Simulation summary

Task: estimate the DFT-r2SCAN result for TlAt (space group Fm-3m).
Answer: volume per atom 45.9 Å3/atom

Q: What does DFT-r2SCAN give for KRb3Sr4Bi4 (space group I4mm) (+2.4% biaxial strain in the (001) plane)?
A: The volume per atom is 48.8 Å3/atom.

Task: estimate the vdW-DF-cx result for CsRb2InCl4 (space group P2/m).
Answer: volume per atom 36.0 Å3/atom

Task: estimate the MACE-MPA-0 (machine-learned potential) result for AgIn2NiBiSb (space group C2) (at 2 GPa).
Answer: volume per atom 21.9 Å3/atom

Q: What does PET-MAD-S 1.6 (machine-learned potential) give for YCu2Ga3 (space group P6/mmm)?
A: The volume per atom is 16.1 Å3/atom.

Task: estimate the DFT-PBEsol result for Nb4GaSi (space group I422).
Answer: volume per atom 16.3 Å3/atom

Q: What does DFT-PBEsol give for Ag4Sn2Se3STe2 (space group P1)?
A: The volume per atom is 28.0 Å3/atom.

Task: estimate the DFT-r2SCAN result for Mg2GeSiP4 (space group I-4).
Answer: volume per atom 21.4 Å3/atom

Q: What does MS1 give for Ti6MoSn (space group Pm-3)?
A: The volume per atom is 17.3 Å3/atom.

Q: What does DFT-PBEsol give for Ga2Se2Te (space group C2/m)?
A: The volume per atom is 23.8 Å3/atom.
In experiments on Ga2Se2Te (I41md), the volume is 28.26 Å³/atom (diffraction).

Q: What does PET-MAD-S 1.6+D3(BJ) (machine-learned potential) give for As4Se4Br3Cl (space group Cm)?
A: The volume per atom is 25.2 Å3/atom.

Q: What does PET-OMAD-S (machine-learned potential) give for Pb3Sn2S4Se (space group R3m) (-0.8% biaxial strain in the (0001) plane)?
A: The volume per atom is 25.2 Å3/atom.

Task: estimate the r²SCAN+SOC result for Cs2Al2As2S (space group C2/m) (at 8 GPa).
Answer: volume per atom 24.7 Å3/atom

Q: What does PET-OMAD-S (machine-learned potential) give for HfTaTiSi6 (space group P2)?
A: The volume per atom is 14.6 Å3/atom.

Task: estimate the DFT-HSE06 result for CuScSi2O6 (space group R32).
Answer: volume per atom 8.5 Å3/atom

Q: What does DFT-r2SCAN give for SrLaNaSSe2 (space group Cmcm)?
A: The volume per atom is 27.6 Å3/atom.

Task: estimate the DFT-PBEsol result for Zr5TiZn2In4 (space group I4/mmm).
Answer: volume per atom 19.6 Å3/atom

Q: What does DFT-PBEsol give for Ga5NAs4 (space group I-4m2)?
A: The volume per atom is 20.0 Å3/atom.

Q: What does DFT-HSE06 give for HfTi2N2 (space group Immm) (at 5 GPa)?
A: The volume per atom is 11.9 Å3/atom.

Task: estimate the SevenNet-0 (machine-learned potential) result for TiHf2O6 (space group P-31m).
Answer: volume per atom 11.7 Å3/atom

Task: estimate the AM05 result for In2BP3 (space group I-4m2) (-2.4% biaxial strain in the (001) plane).
Answer: volume per atom 19.6 Å3/atom

Q: What does DFT-PBEsol give for Ti3InC2 (space group P63/mmc)?
A: The volume per atom is 13.1 Å3/atom.

Task: estimate the OFR2 result for InB3PSb3 (space group Pmm2).
Answer: volume per atom 20.4 Å3/atom

Q: What does DFT-PBEsol give for Mg2Zn3S3Se2 (space group R3m)?
A: The volume per atom is 21.8 Å3/atom.

Task: estimate the r²SCAN+D3(BJ) result for alpha-N (space group Pa-3) (at 3 GPa).
Answer: volume per atom 15.4 Å3/atom

Task: estimate the PET-MAD-S 1.6 (machine-learned potential) result for CsRbTe (space group P4/nmm) (-3% biaxial strain in the (001) plane).
Answer: volume per atom 53.2 Å3/atom

Task: estimate the DFT-PBEsol result for SrIn2O4 (space group Fd-3m).
Answer: volume per atom 15.1 Å3/atom
When SrIn2O4 (Pnma) is measured, the volume is 13.10 Å³/atom (diffraction).

Q: What does HSE06+D3 give for H5NBr2 (space group Imm2) (at 2 GPa)?
A: The volume per atom is 14.3 Å3/atom.

Task: estimate the DFT-r2SCAN result for InGa5B2Sb8 (space group R3m).
Answer: volume per atom 26.9 Å3/atom

Task: estimate the DFT-r2SCAN result for AgAu2AsS4 (space group I-42m).
Answer: volume per atom 22.3 Å3/atom

Task: estimate the DFT-r2SCAN result for BeMgSn2As4 (space group I-4).
Answer: volume per atom 24.8 Å3/atom

Task: estimate the DFT-PBEsol result for KMg2Cd2As3 (space group R-3m).
Answer: volume per atom 25.1 Å3/atom